Relaxed structures from a DFT study of Hf on Cd's site in CdTe (F-43m)

They can include metastable forms and reference structures, such as a clean host or a free molecule. Learned potentials proposed many of the starting structures, and made any amorphous part.

A periodic cell (Cd26HfTe27, charge +2), relaxed in r2SCAN+rVV10:
54
Lattice="9.7754 0 -9.7754 0 9.7754 -9.7754 9.7754 9.7754 0" pbc="T T T"
Te 11.327 11.34 -18.002
Te 14.663 14.657 -17.902
Te 17.934 17.944 -17.932
Te 14.666 11.429 -14.662
Te 11.427 14.652 -14.668
Te 17.904 14.655 -14.659
Te 14.663 17.906 -14.663
Te 11.402 8.156 -14.639
Te 8.159 11.391 -14.639
Cd 6.531 6.538 -13.018
Cd 9.78 9.781 -12.997
Cd 13.018 13.023 -13.01
Te 11.392 4.91 -11.395
Te 8.143 8.147 -11.405
Te 14.64 8.155 -11.398
Te 4.912 11.395 -11.386
Te 11.399 11.403 -11.398
Te 8.157 14.643 -11.396
Te 14.66 14.66 -11.42
Te 11.401 17.947 -11.388
Te 17.985 11.353 -11.336
Cd 9.774 6.563 -9.777
Cd 6.551 9.781 -9.77
Cd 12.997 9.78 -9.775
Cd 9.775 13.018 -9.773
Hf 9.765 19.482 -9.786
Cd 6.465 3.316 -9.706
Cd 3.314 6.481 -9.698
Te 8.153 4.909 -8.161
Te 14.637 11.392 -8.162
Te 11.393 14.643 -8.153
Te 11.402 8.144 -8.146
Te 4.911 8.158 -8.144
Te 8.152 11.401 -8.149
Cd 6.461 0.085 -6.461
Cd 3.26 3.269 -6.515
Cd 9.698 3.32 -6.467
Cd 0.068 6.477 -6.457
Cd 6.51 6.513 -6.502
Cd 13.023 6.543 -6.531
Cd 3.3 9.733 -6.472
Cd 9.769 9.774 -6.548
Cd 6.54 13.025 -6.535
Te 4.888 4.872 -4.889
Te 8.154 8.148 -4.903
Te 11.388 11.39 -4.915
Cd 3.321 0.092 -3.317
Cd 0.075 3.314 -3.307
Cd 6.516 3.269 -3.259
Cd 3.274 6.511 -3.267
Cd 9.726 6.473 -3.307
Cd 6.475 9.725 -3.3
Cd 3.305 3.319 -0.068
Cd 6.467 6.478 -0.065

A periodic cell (Cd26HfTe27, atomic moments summing to 1.2 μB), relaxed in r2SCAN+rVV10:
54
Lattice="9.7754 0 -9.7754 0 9.7754 -9.7754 9.7754 9.7754 0" pbc="T T T"
Te 11.392 11.393 -17.93
Te 14.661 14.653 -17.916
Te 17.925 17.915 -17.927
Cd 9.771 6.517 -16.279
Cd 13.047 9.78 -16.277
Te 11.403 8.145 -14.662
Te 8.142 11.4 -14.66
Te 14.666 11.417 -14.661
Te 11.412 14.649 -14.672
Te 17.918 14.655 -14.656
Te 14.663 17.923 -14.663
Cd 6.513 6.525 -13.035
Cd 9.775 9.784 -13.029
Cd 13.03 13.042 -13.024
Cd 9.786 16.283 -13.044
Te 11.406 4.894 -11.407
Te 8.141 8.141 -11.408
Te 14.663 8.142 -11.403
Te 4.888 11.403 -11.403
Te 11.4 11.4 -11.4
Te 17.933 11.389 -11.395
Te 8.149 14.662 -11.404
Te 14.665 14.656 -11.406
Te 11.399 17.916 -11.401
Cd 6.513 3.268 -9.773
Cd 13.036 3.275 -9.781
Cd 3.267 6.518 -9.776
Cd 9.774 6.529 -9.774
Cd 16.285 6.512 -9.772
Cd 6.519 9.783 -9.774
Cd 13.033 9.782 -9.772
Cd 9.778 13.05 -9.77
Hf 9.775 19.52 -9.775
Te 8.138 4.891 -8.147
Te 4.886 8.146 -8.145
Te 11.406 8.139 -8.144
Te 8.15 11.398 -8.148
Te 14.659 11.401 -8.146
Te 11.403 14.668 -8.144
Cd 6.51 0.004 -6.511
Cd 3.256 3.269 -6.519
Cd 9.76 3.273 -6.513
Cd 6.513 6.529 -6.511
Cd 13.04 6.526 -6.514
Cd 9.779 9.781 -6.513
Cd 6.528 13.042 -6.521
Te 4.887 4.882 -4.887
Te 8.15 8.139 -4.886
Te 11.408 11.4 -4.888
Cd 3.268 0.006 -3.261
Cd 0.01 3.271 -3.261
Cd 6.52 3.268 -3.253
Cd 3.265 6.529 -3.263
Cd 6.509 9.773 -3.269

A periodic cell (Cd26HfTe27, charge +1, atomic moments summing to 0.6 μB), relaxed in r2SCAN+rVV10 with forces of up to 0.12 eV/Å left:
54
Lattice="9.7754 0 -9.7754 0 9.7754 -9.7754 9.7754 9.7754 0" pbc="T T T"
Te 11.357 11.354 -17.969
Te 14.654 14.654 -17.913
Te 17.925 17.931 -17.943
Te 8.156 11.393 -14.652
Te 14.663 11.426 -14.662
Te 11.421 14.654 -14.667
Te 17.908 14.656 -14.659
Te 14.664 17.923 -14.664
Te 11.402 8.153 -14.648
Cd 6.519 6.534 -13.025
Cd 9.778 9.782 -13.011
Cd 13.028 13.034 -13.014
Te 11.398 4.902 -11.395
Te 8.141 8.146 -11.407
Te 14.642 8.149 -11.404
Te 4.909 11.403 -11.4
Te 11.401 11.403 -11.399
Te 17.961 11.36 -11.366
Te 8.156 14.656 -11.399
Te 14.67 14.655 -11.409
Te 11.409 17.939 -11.381
Cd 9.774 6.549 -9.776
Cd 6.533 9.783 -9.772
Cd 13.016 9.781 -9.773
Cd 9.775 13.031 -9.773
Hf 9.768 19.499 -9.782
Cd 6.497 3.28 -9.741
Cd 3.294 6.501 -9.739
Te 8.149 4.901 -8.158
Te 14.642 11.4 -8.15
Te 11.395 14.655 -8.152
Te 4.908 8.149 -8.141
Te 11.404 8.142 -8.145
Te 8.15 11.401 -8.148
Cd 6.492 0.043 -6.496
Cd 3.252 3.269 -6.513
Cd 9.724 3.3 -6.487
Cd 0.04 6.495 -6.477
Cd 6.516 6.514 -6.504
Cd 13.033 6.536 -6.522
Cd 3.285 9.757 -6.492
Cd 9.772 9.777 -6.532
Cd 6.528 13.035 -6.531
Te 4.886 4.874 -4.888
Te 8.151 8.147 -4.895
Te 11.393 11.392 -4.9
Cd 3.291 0.047 -3.281
Cd 0.053 3.297 -3.286
Cd 6.526 3.271 -3.26
Cd 3.265 6.515 -3.265
Cd 9.749 6.495 -3.287
Cd 6.489 9.752 -3.281
Cd 3.277 3.283 -0.034
Cd 6.483 6.498 -0.03

A periodic cell (Cd63HfTe64, charge +2), relaxed in r2SCAN+rVV10:
128
Lattice="-13.0339 0 13.0339 0 13.0339 13.0339 -13.0339 13.0339 0" pbc="T T T"
Cd -6.515 6.52 0.005
Hf -13.032 13.03 0.002
Cd -3.313 3.315 0.068
Cd -9.717 9.723 0.07
Cd -3.315 0.073 3.315
Cd -6.533 3.276 3.27
Cd -0.069 3.316 3.312
Cd -9.763 6.506 3.271
Cd -3.271 6.536 3.272
Cd -12.967 9.722 3.318
Cd -6.502 9.766 3.274
Cd -9.725 12.976 3.31
Te -4.883 4.885 4.887
Te -8.144 8.145 4.889
Te -11.41 11.415 4.91
Te -14.653 14.657 4.911
Cd -6.515 0.008 6.517
Cd -9.764 3.273 6.498
Cd -3.268 3.273 6.535
Cd -13.028 6.519 6.52
Cd -6.514 6.514 6.519
Cd -0.002 6.519 6.515
Cd -16.288 9.783 6.535
Cd -9.76 9.766 6.53
Cd -3.271 9.765 6.505
Cd -6.517 13.034 6.516
Cd -9.779 16.292 6.534
Cd -13.031 13.036 6.564
Te -8.147 4.884 8.148
Te -4.885 8.145 8.148
Te -11.41 8.151 8.147
Te -8.145 11.414 8.147
Te -17.918 14.657 8.149
Te -14.653 17.924 8.148
Te -14.664 11.405 8.158
Te -11.401 14.669 8.157
Cd -9.716 0.075 9.717
Cd -12.963 3.316 9.721
Cd -0.063 9.721 9.719
Cd -3.311 12.972 9.723
Cd -6.499 3.274 9.765
Cd -16.289 6.537 9.779
Cd -9.76 6.535 9.761
Cd -3.267 6.505 9.766
Cd -19.535 9.785 9.782
Cd -13.026 9.784 9.781
Cd -6.529 9.765 9.762
Cd -16.284 13.044 9.783
Cd -9.78 13.029 9.781
Cd -13.039 16.289 9.782
Cd -6.533 16.291 9.779
Cd -9.779 19.538 9.781
Te -11.411 4.915 11.412
Te -8.145 8.149 11.411
Te -14.666 8.16 11.402
Te -17.909 11.406 11.404
Te -11.407 11.41 11.408
Te -4.91 11.415 11.412
Te -21.155 14.658 11.414
Te -14.658 14.664 11.409
Te -8.157 14.668 11.401
Te -17.919 17.923 11.414
Te -11.401 17.914 11.402
Te -14.653 21.161 11.413
Cd -9.721 3.316 12.966
Cd -6.517 6.519 13.03
Cd -13.034 6.568 13.034
Cd -3.314 9.722 12.967
Cd -16.286 9.784 13.042
Cd -9.781 9.784 13.026
Cd -19.503 13.035 13.037
Cd -13.033 13.036 13.034
Cd -6.564 13.036 13.032
Cd -16.285 16.289 13.028
Cd -9.781 16.289 13.04
Cd -13.032 19.509 13.035
Te -24.488 14.616 14.613
Te -14.619 24.481 14.621
Te -14.656 4.915 14.655
Te -17.92 8.152 14.657
Te -11.401 8.159 14.666
Te -21.157 11.415 14.659
Te -14.658 11.409 14.661
Te -8.158 11.405 14.665
Te -17.91 14.669 14.667
Te -11.407 14.662 14.659
Te -4.912 14.658 14.655
Te -21.185 17.918 14.674
Te -14.664 17.913 14.666
Te -8.148 17.924 14.655
Te -17.917 21.186 14.675
Te -11.412 21.161 14.657
Cd -9.778 6.537 16.288
Cd -13.04 9.783 16.287
Cd -6.532 9.784 16.285
Cd -16.286 13.028 16.287
Cd -9.782 13.043 16.286
Cd -19.533 16.292 16.289
Cd -13.026 16.288 16.286
Cd -16.286 19.538 16.287
Te -14.655 8.15 17.922
Te -17.92 11.415 17.922
Te -11.402 11.404 17.91
Te -21.184 14.677 17.917
Te -14.665 14.668 17.91
Te -8.146 14.657 17.919
Te -24.427 17.918 17.915
Te -17.921 17.927 17.924
Te -11.413 17.924 17.92
Te -21.175 21.182 17.922
Te -14.675 21.186 17.919
Te -17.916 24.428 17.916
Cd -9.778 9.783 19.532
Cd -13.036 13.034 19.504
Cd -16.287 16.29 19.535
Cd -19.55 19.553 19.55
Te -14.655 11.414 21.159
Te -17.916 14.676 21.185
Te -11.413 14.657 21.155
Te -21.177 17.927 21.179
Te -14.673 17.918 21.186
Te -24.425 21.186 21.183
Te -17.926 21.182 21.179
Te -21.184 24.429 21.184
Te -17.916 17.918 24.428
Te -21.183 21.187 24.428
Te -14.614 14.616 24.486
Te -24.479 24.483 24.482

A periodic cell (Cd63HfTe64, atomic moments summing to 1.2 μB), relaxed in r2SCAN+rVV10:
128
Lattice="-13.0339 0 13.0339 0 13.0339 13.0339 -13.0339 13.0339 0" pbc="T T T"
Cd -3.273 3.272 0.009
Cd -6.517 6.515 0.003
Cd -9.757 9.761 0.01
Cd -3.277 0.009 3.272
Cd -6.521 3.263 3.259
Cd -0.016 3.276 3.271
Cd -9.775 6.517 3.259
Cd -3.267 6.522 3.261
Cd -13.028 9.762 3.281
Cd -6.518 9.777 3.261
Cd -9.761 13.03 3.275
Te -4.891 4.888 4.887
Te -8.148 8.146 4.886
Te -11.407 11.411 4.896
Te -14.667 14.662 4.892
Cd -6.517 0.005 6.517
Cd -9.771 3.262 6.513
Cd -3.264 3.262 6.519
Cd -13.03 6.515 6.517
Cd -6.518 6.52 6.516
Cd -0.004 6.515 6.515
Cd -16.294 9.776 6.524
Cd -9.774 9.777 6.517
Cd -3.258 9.773 6.517
Cd -13.038 13.037 6.525
Cd -6.516 13.032 6.518
Cd -9.78 16.294 6.522
Te -8.145 4.887 8.145
Te -11.406 8.148 8.143
Te -4.886 8.145 8.147
Te -14.666 11.403 8.149
Te -8.146 11.403 8.148
Te -17.921 14.661 8.148
Te -11.407 14.663 8.149
Te -14.663 17.918 8.146
Cd -9.758 0.008 9.761
Cd -13.02 3.275 9.762
Cd -6.515 3.262 9.774
Cd -16.292 6.519 9.776
Cd -9.771 6.524 9.768
Cd -3.259 6.515 9.774
Cd -19.544 9.774 9.777
Cd -13.034 9.776 9.775
Cd -6.516 9.774 9.774
Cd -0.006 9.756 9.755
Cd -16.292 13.035 9.777
Cd -9.777 13.032 9.776
Cd -3.271 13.023 9.761
Cd -13.036 16.293 9.778
Cd -6.522 16.291 9.776
Cd -9.775 19.544 9.776
Te -11.404 4.902 11.403
Te -14.667 8.149 11.402
Te -8.144 8.145 11.405
Te -17.921 11.403 11.405
Te -11.405 11.401 11.405
Te -4.891 11.404 11.408
Te -21.175 14.662 11.406
Te -14.663 14.661 11.406
Te -8.149 14.661 11.404
Te -17.919 17.919 11.406
Te -11.404 17.918 11.406
Te -14.66 21.173 11.405
Cd -9.764 3.277 13.022
Cd -13.037 6.527 13.032
Cd -6.517 6.515 13.031
Cd -16.293 9.776 13.034
Cd -9.776 9.774 13.032
Cd -3.274 9.756 13.025
Cd -19.542 13.037 13.034
Cd -13.034 13.032 13.034
Cd -6.525 13.033 13.034
Cd -16.29 16.293 13.034
Cd -9.777 16.29 13.035
Cd -13.032 19.547 13.036
Hf -13.035 26.059 13.031
Te -24.455 14.657 14.649
Te -14.667 4.899 14.66
Te -17.926 8.149 14.662
Te -11.406 8.147 14.661
Te -21.174 11.411 14.662
Te -14.663 11.401 14.663
Te -8.149 11.4 14.663
Te -17.916 14.663 14.665
Te -11.405 14.659 14.663
Te -4.896 14.662 14.661
Te -21.178 17.923 14.668
Te -14.661 17.919 14.664
Te -8.15 17.921 14.661
Te -17.923 21.173 14.669
Te -11.407 21.179 14.665
Te -14.653 24.443 14.652
Cd -9.777 6.522 16.29
Cd -13.034 9.775 16.292
Cd -6.522 9.773 16.291
Cd -16.29 13.032 16.293
Cd -9.776 13.033 16.291
Cd -19.545 16.294 16.29
Cd -13.032 16.291 16.291
Cd -16.291 19.544 16.293
Te -14.664 8.144 17.919
Te -17.92 11.404 17.923
Te -11.403 11.401 17.919
Te -21.178 14.672 17.925
Te -14.661 14.661 17.92
Te -8.147 14.661 17.919
Te -24.435 17.923 17.921
Te -17.921 17.921 17.923
Te -11.405 17.92 17.919
Te -21.178 21.174 17.921
Te -14.671 21.175 17.927
Te -17.926 24.43 17.924
Cd -9.773 9.774 19.544
Cd -13.03 13.035 19.544
Cd -16.288 16.293 19.545
Cd -19.55 19.549 19.552
Te -14.658 11.406 21.174
Te -17.919 14.668 21.178
Te -11.401 14.662 21.174
Te -21.179 17.919 21.178
Te -14.666 17.923 21.178
Te -24.431 21.174 21.175
Te -17.922 21.176 21.18
Te -21.176 24.43 21.178
Te -17.924 17.922 24.434
Te -21.177 21.175 24.433
Te -24.449 24.441 24.447
Te -14.647 14.655 24.451

A periodic cell (Cd63HfTe64, charge +1, atomic moments summing to 0.6 μB), relaxed in r2SCAN+rVV10:
128
Lattice="-13.0339 0 13.0339 0 13.0339 13.0339 -13.0339 13.0339 0" pbc="T T T"
Cd -3.286 3.285 0.029
Cd -6.514 6.515 0.007
Cd -9.733 9.743 0.033
Cd -3.287 0.031 3.279
Cd -6.53 3.27 3.269
Cd -0.039 3.288 3.282
Cd -9.772 6.512 3.268
Cd -3.264 6.525 3.268
Cd -12.999 9.75 3.287
Cd -6.504 9.768 3.272
Cd -9.749 13.009 3.279
Te -4.887 4.886 4.889
Te -8.145 8.144 4.89
Te -11.411 11.415 4.894
Te -14.656 14.653 4.893
Cd -6.515 0.006 6.516
Cd -9.774 3.263 6.513
Cd -3.258 3.264 6.52
Cd -13.03 6.52 6.518
Cd -6.516 6.516 6.518
Cd -0.002 6.518 6.518
Cd -16.29 9.781 6.525
Cd -9.773 9.772 6.519
Cd -3.259 9.77 6.517
Cd -13.033 13.036 6.544
Cd -6.517 13.03 6.517
Cd -9.778 16.29 6.523
Te -8.146 4.885 8.146
Te -11.409 8.149 8.146
Te -4.886 8.144 8.147
Te -8.152 11.41 8.144
Te -17.916 14.661 8.143
Te -14.656 17.921 8.145
Te -14.665 11.403 8.153
Te -11.404 14.666 8.153
Cd -9.743 0.034 9.752
Cd -12.996 3.288 9.751
Cd -6.501 3.27 9.765
Cd -16.291 6.524 9.781
Cd -9.768 6.525 9.767
Cd -3.259 6.513 9.768
Cd -19.537 9.777 9.777
Cd -13.03 9.78 9.778
Cd -6.528 9.769 9.764
Cd -0.031 9.75 9.75
Cd -16.288 13.04 9.779
Cd -9.78 13.031 9.78
Cd -3.284 13.007 9.755
Cd -13.037 16.291 9.78
Cd -6.526 16.293 9.779
Cd -9.774 19.543 9.78
Te -11.409 4.904 11.408
Te -8.147 8.146 11.408
Te -14.666 8.155 11.402
Te -17.913 11.405 11.403
Te -11.407 11.404 11.407
Te -4.906 11.407 11.402
Te -21.161 14.666 11.404
Te -14.661 14.662 11.407
Te -8.154 14.666 11.403
Te -17.916 17.924 11.406
Te -11.403 17.918 11.404
Te -14.659 21.171 11.408
Cd -9.748 3.287 13.003
Cd -13.034 6.548 13.034
Cd -6.519 6.514 13.027
Cd -3.299 9.743 13.002
Cd -16.291 9.779 13.038
Cd -9.778 9.778 13.03
Cd -19.526 13.036 13.033
Cd -13.034 13.033 13.034
Cd -6.541 13.036 13.034
Cd -16.288 16.292 13.03
Cd -9.78 16.291 13.038
Cd -13.033 19.532 13.035
Hf -13.037 26.049 13.03
Te -24.46 14.637 14.614
Te -14.651 24.453 14.62
Te -14.66 4.904 14.658
Te -17.919 8.145 14.662
Te -11.402 8.154 14.667
Te -21.16 11.408 14.666
Te -14.661 11.403 14.662
Te -8.155 11.404 14.665
Te -17.914 14.666 14.664
Te -11.408 14.661 14.661
Te -4.905 14.664 14.664
Te -21.177 17.923 14.667
Te -14.664 17.918 14.665
Te -8.151 17.923 14.661
Te -17.93 21.174 14.67
Te -11.406 21.171 14.662
Cd -9.775 6.525 16.288
Cd -13.038 9.778 16.291
Cd -6.529 9.777 16.29
Cd -16.289 13.029 16.289
Cd -9.78 13.038 16.29
Cd -19.54 16.294 16.29
Cd -13.03 16.291 16.288
Cd -16.291 19.543 16.29
Te -14.657 8.147 17.925
Te -17.915 11.408 17.927
Te -11.402 11.401 17.916
Te -21.179 14.668 17.92
Te -14.664 14.666 17.915
Te -8.15 14.66 17.924
Te -24.435 17.919 17.917
Te -17.918 17.921 17.927
Te -11.41 17.92 17.924
Te -21.18 21.177 17.925
Te -14.669 21.183 17.919
Te -17.921 24.433 17.918
Cd -9.775 9.78 19.544
Cd -13.035 13.034 19.525
Cd -16.288 16.289 19.547
Cd -19.55 19.55 19.552
Te -14.655 11.413 21.176
Te -17.923 14.667 21.183
Te -11.411 14.654 21.175
Te -21.18 17.921 21.177
Te -14.665 17.92 21.184
Te -24.432 21.182 21.183
Te -17.918 21.177 21.178
Te -21.177 24.433 21.184
Te -17.924 17.924 24.436
Te -21.169 21.174 24.432
Te -14.642 14.637 24.486
Te -24.446 24.455 24.482

A periodic cell (Cd26HfTe27, charge +2), relaxed in HSE06:
54
Lattice="9.7754 0 -9.7754 0 9.7754 -9.7754 9.7754 9.7754 0" pbc="T T T"
Te 11.336 11.346 -17.991
Te 14.66 14.655 -17.906
Te 17.934 17.94 -17.933
Te 14.663 11.423 -14.663
Te 11.423 14.651 -14.67
Te 17.906 14.655 -14.658
Te 14.663 17.907 -14.664
Te 11.406 8.154 -14.646
Te 8.158 11.395 -14.643
Cd 6.53 6.537 -13.018
Cd 9.78 9.779 -13.004
Cd 13.02 13.025 -13.014
Te 11.398 4.904 -11.399
Te 8.144 8.145 -11.405
Te 14.648 8.151 -11.403
Te 4.908 11.399 -11.391
Te 11.401 11.402 -11.402
Te 8.155 14.65 -11.399
Te 14.663 14.658 -11.418
Te 11.399 17.943 -11.389
Te 17.977 11.357 -11.345
Cd 9.775 6.555 -9.777
Cd 6.545 9.78 -9.77
Cd 13.004 9.778 -9.777
Cd 9.775 13.02 -9.773
Hf 9.771 19.495 -9.78
Cd 6.462 3.32 -9.7
Cd 3.32 6.473 -9.698
Te 8.151 4.905 -8.155
Te 14.641 11.395 -8.158
Te 11.396 14.649 -8.151
Te 11.402 8.142 -8.146
Te 4.904 8.155 -8.141
Te 8.149 11.4 -8.148
Cd 6.457 0.09 -6.456
Cd 3.262 3.272 -6.513
Cd 9.699 3.321 -6.465
Cd 0.071 6.471 -6.451
Cd 6.508 6.514 -6.502
Cd 13.023 6.539 -6.529
Cd 3.304 9.73 -6.468
Cd 9.77 9.774 -6.542
Cd 6.536 13.027 -6.532
Te 4.887 4.875 -4.888
Te 8.149 8.147 -4.897
Te 11.392 11.393 -4.91
Cd 3.325 0.094 -3.32
Cd 0.078 3.319 -3.311
Cd 6.516 3.272 -3.26
Cd 3.273 6.514 -3.268
Cd 9.72 6.467 -3.314
Cd 6.47 9.724 -3.305
Cd 3.308 3.32 -0.071
Cd 6.46 6.471 -0.066

A periodic cell (Cd26HfTe27, net moment 2 μB), relaxed in HSE06:
54
Lattice="9.7754 0 -9.7754 0 9.7754 -9.7754 9.7754 9.7754 0" pbc="T T T"
Te 11.392 11.393 -17.93
Te 14.661 14.653 -17.916
Te 17.925 17.915 -17.927
Cd 9.771 6.517 -16.279
Cd 13.047 9.78 -16.277
Te 11.403 8.145 -14.662
Te 8.142 11.4 -14.66
Te 14.666 11.417 -14.661
Te 11.412 14.649 -14.672
Te 17.918 14.655 -14.656
Te 14.663 17.923 -14.663
Cd 6.513 6.525 -13.035
Cd 9.775 9.784 -13.029
Cd 13.03 13.042 -13.024
Cd 9.786 16.283 -13.044
Te 11.406 4.894 -11.407
Te 8.141 8.141 -11.408
Te 14.663 8.142 -11.403
Te 4.888 11.403 -11.403
Te 11.4 11.4 -11.4
Te 17.933 11.389 -11.395
Te 8.149 14.662 -11.404
Te 14.665 14.656 -11.406
Te 11.399 17.916 -11.401
Cd 6.513 3.268 -9.773
Cd 13.036 3.275 -9.781
Cd 3.267 6.518 -9.776
Cd 9.774 6.529 -9.774
Cd 16.285 6.512 -9.772
Cd 6.519 9.783 -9.774
Cd 13.033 9.782 -9.772
Cd 9.778 13.05 -9.77
Hf 9.775 19.52 -9.775
Te 8.138 4.891 -8.147
Te 4.886 8.146 -8.145
Te 11.406 8.139 -8.144
Te 8.15 11.398 -8.148
Te 14.659 11.401 -8.146
Te 11.403 14.668 -8.144
Cd 6.51 0.004 -6.511
Cd 3.256 3.269 -6.519
Cd 9.76 3.273 -6.513
Cd 6.513 6.529 -6.511
Cd 13.04 6.526 -6.514
Cd 9.779 9.781 -6.513
Cd 6.528 13.042 -6.521
Te 4.887 4.882 -4.887
Te 8.15 8.139 -4.886
Te 11.408 11.4 -4.888
Cd 3.268 0.006 -3.261
Cd 0.01 3.271 -3.261
Cd 6.52 3.268 -3.253
Cd 3.265 6.529 -3.263
Cd 6.509 9.773 -3.269

A periodic cell (Cd26HfTe27, charge +1, net moment 1 μB), relaxed in HSE06 with forces of up to 0.16 eV/Å left:
54
Lattice="9.7754 0 -9.7754 0 9.7754 -9.7754 9.7754 9.7754 0" pbc="T T T"
Te 11.388 11.385 -17.948
Te 14.649 14.646 -17.916
Te 17.888 17.907 -17.935
Te 11.401 8.154 -14.662
Te 8.156 11.397 -14.656
Te 14.666 11.421 -14.661
Te 11.421 14.655 -14.663
Te 17.909 14.659 -14.666
Te 14.663 17.913 -14.664
Cd 6.523 6.532 -13.024
Cd 9.78 9.783 -13.014
Cd 13.032 13.034 -13.014
Te 11.404 4.904 -11.406
Te 8.145 8.145 -11.405
Te 14.653 8.144 -11.407
Te 4.902 11.405 -11.403
Te 11.404 11.4 -11.399
Te 17.938 11.389 -11.385
Te 8.153 14.652 -11.404
Te 14.676 14.652 -11.407
Te 11.441 17.914 -11.392
Cd 9.775 6.54 -9.776
Cd 6.529 9.782 -9.773
Cd 13.027 9.781 -9.774
Cd 9.777 13.031 -9.772
Hf 9.77 19.511 -9.78
Cd 6.506 3.282 -9.741
Cd 3.304 6.489 -9.737
Te 8.147 4.901 -8.146
Te 4.9 8.148 -8.139
Te 11.405 8.142 -8.149
Te 8.148 11.399 -8.149
Te 14.651 11.404 -8.148
Te 11.399 14.657 -8.148
Cd 6.484 0.048 -6.484
Cd 3.254 3.269 -6.511
Cd 9.73 3.305 -6.484
Cd 0.036 6.497 -6.485
Cd 6.514 6.522 -6.501
Cd 13.031 6.533 -6.526
Cd 3.29 9.761 -6.491
Cd 9.776 9.779 -6.534
Cd 6.526 13.033 -6.531
Te 4.886 4.878 -4.889
Te 8.159 8.143 -4.891
Te 11.396 11.397 -4.896
Cd 3.299 0.05 -3.291
Cd 0.048 3.306 -3.292
Cd 6.522 3.269 -3.265
Cd 3.265 6.525 -3.274
Cd 9.753 6.491 -3.283
Cd 6.495 9.751 -3.285
Cd 3.272 3.284 -0.038
Cd 6.474 6.479 -0.034

A periodic cell (Cd26HfTe27, charge +2), relaxed in DD-RSH-CAM:
54
Lattice="9.7754 0 -9.7754 0 9.7754 -9.7754 9.7754 9.7754 0" pbc="T T T"
Te 11.327 11.34 -18.002
Te 14.663 14.657 -17.902
Te 17.934 17.944 -17.932
Te 14.666 11.429 -14.662
Te 11.427 14.652 -14.668
Te 17.904 14.655 -14.659
Te 14.663 17.906 -14.663
Te 11.402 8.156 -14.639
Te 8.159 11.391 -14.639
Cd 6.531 6.538 -13.018
Cd 9.78 9.781 -12.997
Cd 13.018 13.023 -13.01
Te 11.392 4.91 -11.395
Te 8.143 8.147 -11.405
Te 14.64 8.155 -11.398
Te 4.912 11.395 -11.386
Te 11.399 11.403 -11.398
Te 8.157 14.643 -11.396
Te 14.66 14.66 -11.42
Te 11.401 17.947 -11.388
Te 17.985 11.353 -11.336
Cd 9.774 6.563 -9.777
Cd 6.551 9.781 -9.77
Cd 12.997 9.78 -9.775
Cd 9.775 13.018 -9.773
Hf 9.765 19.482 -9.786
Cd 6.465 3.316 -9.706
Cd 3.314 6.481 -9.698
Te 8.153 4.909 -8.161
Te 14.637 11.392 -8.162
Te 11.393 14.643 -8.153
Te 11.402 8.144 -8.146
Te 4.911 8.158 -8.144
Te 8.152 11.401 -8.149
Cd 6.461 0.085 -6.461
Cd 3.26 3.269 -6.515
Cd 9.698 3.32 -6.467
Cd 0.068 6.477 -6.457
Cd 6.51 6.513 -6.502
Cd 13.023 6.543 -6.531
Cd 3.3 9.733 -6.472
Cd 9.769 9.774 -6.548
Cd 6.54 13.025 -6.535
Te 4.888 4.872 -4.889
Te 8.154 8.148 -4.903
Te 11.388 11.39 -4.915
Cd 3.321 0.092 -3.317
Cd 0.075 3.314 -3.307
Cd 6.516 3.269 -3.259
Cd 3.274 6.511 -3.267
Cd 9.726 6.473 -3.307
Cd 6.475 9.725 -3.3
Cd 3.305 3.319 -0.068
Cd 6.467 6.478 -0.065

A periodic cell (Cd26HfTe27, net moment 2 μB), relaxed in DD-RSH-CAM:
54
Lattice="9.7754 0 -9.7754 0 9.7754 -9.7754 9.7754 9.7754 0" pbc="T T T"
Te 11.392 11.393 -17.93
Te 14.661 14.653 -17.916
Te 17.925 17.915 -17.927
Cd 9.771 6.517 -16.279
Cd 13.047 9.78 -16.277
Te 11.403 8.145 -14.662
Te 8.142 11.4 -14.66
Te 14.666 11.417 -14.661
Te 11.412 14.649 -14.672
Te 17.918 14.655 -14.656
Te 14.663 17.923 -14.663
Cd 6.513 6.525 -13.035
Cd 9.775 9.784 -13.029
Cd 13.03 13.042 -13.024
Cd 9.786 16.283 -13.044
Te 11.406 4.894 -11.407
Te 8.141 8.141 -11.408
Te 14.663 8.142 -11.403
Te 4.888 11.403 -11.403
Te 11.4 11.4 -11.4
Te 17.933 11.389 -11.395
Te 8.149 14.662 -11.404
Te 14.665 14.656 -11.406
Te 11.399 17.916 -11.401
Cd 6.513 3.268 -9.773
Cd 13.036 3.275 -9.781
Cd 3.267 6.518 -9.776
Cd 9.774 6.529 -9.774
Cd 16.285 6.512 -9.772
Cd 6.519 9.783 -9.774
Cd 13.033 9.782 -9.772
Cd 9.778 13.05 -9.77
Hf 9.775 19.52 -9.775
Te 8.138 4.891 -8.147
Te 4.886 8.146 -8.145
Te 11.406 8.139 -8.144
Te 8.15 11.398 -8.148
Te 14.659 11.401 -8.146
Te 11.403 14.668 -8.144
Cd 6.51 0.004 -6.511
Cd 3.256 3.269 -6.519
Cd 9.76 3.273 -6.513
Cd 6.513 6.529 -6.511
Cd 13.04 6.526 -6.514
Cd 9.779 9.781 -6.513
Cd 6.528 13.042 -6.521
Te 4.887 4.882 -4.887
Te 8.15 8.139 -4.886
Te 11.408 11.4 -4.888
Cd 3.268 0.006 -3.261
Cd 0.01 3.271 -3.261
Cd 6.52 3.268 -3.253
Cd 3.265 6.529 -3.263
Cd 6.509 9.773 -3.269
